First-principles data

Ba2SrTeO6 [C2/m] by HSE => E$_f$ -2.37 eV per atom
BiPtS [P213] by r²SCAN => E$_f$ -0.36 eV per atom
aragonite-type SrCO$_3$ by HSE => E$_f$ -2.37 eV per atom; vs lab value: formation enthalpy = -1220.1 kJ/mol (298 K)
Zr$_3$Ga [P4$_2$/n, #86] by r²SCAN => E$_f$ -0.36 eV per atom
SrCu$_3$As$_2$ [P$\bar{3}$m1, #164] by r²SCAN+rVV10 => E$_f$ -0.45 eV per atom
BiSbTe$_2$S [R3m, #160] by r²SCAN+D4 => E$_f$ -0.26 eV per atom
AuCu3-type YSn$_3$ [Pm$\bar{3}$m, #221] by r²SCAN+rVV10 => E$_f$ -0.46 eV per atom; vs lab value: formation enthalpy = -209.2 kJ/mol (calorimetry)
Th$_2$Zr$_2$N$_3$ [C2/m, #12] by r²SCAN => E$_f$ -1.54 eV per atom
Ag18Bi5RuSe18 [P1] by r²SCAN+rVV10 => E$_f$ -0.15 eV per atom
ZnGaSnSb$_3$ [Imm2, #44] by r²SCAN => E$_f$ -0.12 eV per atom
Dy$_2$MgTiO$_6$ [P2$_1$/c, #14] by r²SCAN0 => E$_f$ -3.67 eV per atom
Sc$_6$Rh$_7$Al$_{16}$ [Fm$\bar{3}$m, #225] by r²SCAN => E$_f$ -0.90 eV per atom